First-principles data

With DFT (r2SCAN), we obtain for the (11-20) surface of TaNbC2 [P-6m2] (6.1 Å film) (remark: doubtful: it includes the strain energy of another functional's geometry) a surface energy of 2.61 J/m2.

Calculations on a Ge_P center (site 2 of 3) in InGa5P3As3 [No. 6] (1-in-6 replacement) with DFT-PBE (remark: doubtful: it includes the strain energy of another functional's geometry) yield a substitution energy of 1.33 eV.

Calculations on Sr2AlNbO6 (strontium aluminum niobate) [No. 123] with rSCAN (remark: doubtful) yield a mean electron mass of 0.43 m_e.

With rigid-ion Morse (force field), we obtain for cubic strontium zirconate a bulk modulus of 182 GPa. As measured, SrZrO3 (Pnma) has a bulk modulus of 157 GPa (powder, quoted from McKnight et al. and Knight and Bull).

Calculations on the (11-20) B3As2Sb surface [No. 156] (5.2 Å thick layer) with HSEsol yield a computed band gap of 0.00 eV.

Calculations on ZrMoN2 [No. 187] with PET-MAD-S 1.6 (machine-learned potential) (remark: without LO-TO splitting) yield a top optical phonon of 625 cm-1.

With PBE+D3(BJ), we obtain for a neutral As vacancy (site 6 of 6) in InGaAs2 [P1] (24-atom cell, from the pure elements) (remark: doubtful: it includes the strain energy of another functional's geometry) a defect formation energy of 1.74 eV.

Calculations on the (100) MoReNi4 surface [No. 12] (3.8 Å thick layer) with DFT-PBEsol yield a density of states within about 0.2 eV of the Fermi level of 2.171 states/eV per atom.

With DFT-PBEsol, we obtain for the (100) rutile-type osmium dioxide surface (4.5 Å thick layer) a density of states within about 0.2 eV of the Fermi level of 0.891 states/eV per atom.

Calculations on the (11-20) surface of Pb2SSe [R-3m] (8.6 Å film) with HSE06@PBE yield an electron affinity of 3.23 eV.

With TPSS, we obtain for La3BiAl4O12 [No. 229] (remark: doubtful: it includes the strain energy of another functional's geometry) an energy of mixing from LaAlO3 and BiAlO3 in the Pm-3m structure of -2.304 meV/atom.

Calculations on an O_C center in Ge7C [No. 215] (1-in-4 replacement) with MACE-MPA-0 (machine-learned potential) yield a substitution energy of -3.13 eV.

Calculations on Nb6AlIr [Pm-3] with PET-OMat-S (machine-learned potential) yield a shear modulus (Hill average) of 78.04 GPa, a Young's modulus (Hill average) of 204.1 GPa, a highest zone-centre vibration of the computed cell of 287.2 cm⁻¹, an energy of mixing from Nb3Ir and Nb3Al in the Pm-3n structure of -14.14 meV/atom, a Poisson's ratio (Hill average) of 0.308 and a longitudinal speed of sound in a polycrystal of 5.521 km/s.

Calculations on the (001) surface of tetragonal WSi2 [I4/mmm] (3.9 Å film) with DFT-PBEsol yield a surface energy of 2.69 J/m2.

With DFT-PBE, we obtain for the (100) surface of Cu2ScN2I [I-4m2] (4.0 Å film) (remark: doubtful) a density of states within about 0.2 eV of the Fermi level of 0.257 states/eV per atom.

With DFT-PBEsol, we obtain for a v_Be⁰ center in Be2YNbSi2 [No. 164] (supercell size: 24 atoms, reference: pure elements) (remark: doubtful: it includes the strain energy of another functional's geometry) a defect formation energy of 0.81 eV.

Calculations on the (10-10) wurtzite cadmium telluride surface [No. 186] (7.9 Å thick layer) with DFT-PBEsol yield an electron affinity of 3.91 eV. Experiment gives CdTe (zinc blende, F-43m) an electron affinity of 4.28 eV (300 K).

Calculations on ZrTi2GeO8 [No. 6] with DFT (r2SCAN) yield a volume of 17.2 Å³/atom.

With DFT-PBE, we obtain for the (100) TiW surface [No. 65] (11.0 Å thick layer) (remark: doubtful: it includes the strain energy of another functional's geometry) a surface energy of 2.65 J/m2.

With DFT-PBE, we obtain for LuScTaNbO8 [No. 3] (remark: doubtful) a hole mass (harmonic mean over directions) of 2.197 m_e.

With PBE+D3(BJ), we obtain for Mg2PbO4 [No. 227] a computed band gap of 1.03 eV.

With PBE0, we obtain for an Al_Si center in zinc-blende silicon carbide (1-in-16 replacement) (remark: doubtful) a net spin moment of the cell of 1 μB.

Calculations on the (11-20) SrCd2Sb2 surface [No. 164] (7.2 Å thick layer) with DFT-PBE yield a mean distance to the nearest neighbour of 2.971 Å, a distance between the film's outermost nuclei of 5.244 Å and a shortest distance between two atoms of 2.877 Å.

With DFT (r2SCAN), we obtain for TiMo2SnS8 [C2/m] a density of states within about 0.4 eV of the Fermi level of 0.476 states/eV per atom.

Calculations on the (11-20) surface of InAl2N2As [P3m1] (3.5 Å film) with DFT-PBEsol yield a surface energy of 0.59 J/m2.

With rev-vdW-DF2, we obtain for W2MoReS8 [No. 6] (remark: doubtful) a density of states within about 0.4 eV of the Fermi level of 0.346 states/eV per atom.

Calculations on Fe2SeTe [No. 187] with PET-OMat-S (machine-learned potential) yield a volume of 18.1 Å³/atom.

Calculations on MgZnO2 [P3m1] with PBEsol+D3(BJ) yield a volume of 11.7 Å³/atom.

Calculations on the (001) diamond cubic silicon surface [No. 227] (slab thickness 9.5 Å, H-passivated) with DFT (LDA) yield an electron affinity of 4.02 eV.

With GFN1-xTB (tight binding), we obtain for a Si_C⁰ center (next to 1 Ge and 3 Si) in GeSiC [No. 156] (24 atoms/cell) a density of states within about 0.4 eV of the Fermi level of 0.117 states/eV per atom.

Calculations on a Pt_Ag center in Ti2Ag [No. 139] (1-in-9 replacement) with DFT-PBEsol yield a density of states within about 0.4 eV of the Fermi level of 0.743 states/eV per atom.

With LAK, we obtain for a (11-20) film of AlSb (about 11 Å thick, with P for the outermost Sb) an electron affinity of 3.81 eV.